First-principles data

GFN1-xTB (tight binding) predicts that Pd [Im-3m] has a volume of 15.8 Å³ per atom. In the lab, Pd (Fm-3m) shows a volume of 14.71 Å³/atom (diffraction).
GGA-PBE gives Cs₂HBr [P4/mmm, tetragonal] (remark: without LO-TO splitting) a highest optical phonon frequency at Γ of 449 cm^-1.
PBE+D3(BJ) gives InTe (indium(II) telluride) [P6₃/mmc, hexagonal] an elastic stiffness c33 of 37.51 GPa, an elastic stiffness c44 of 9.50 GPa and a Poisson's ratio from the Hill-averaged bulk and shear moduli of 0.262.
HSE06@PBE gives Ba₃CdSn₄O₁₂ [Pmm2, orthorhombic] (at the lattice parameters of Ba₃SrSn₄O₁₂) a computed direct band gap of 2.437 eV.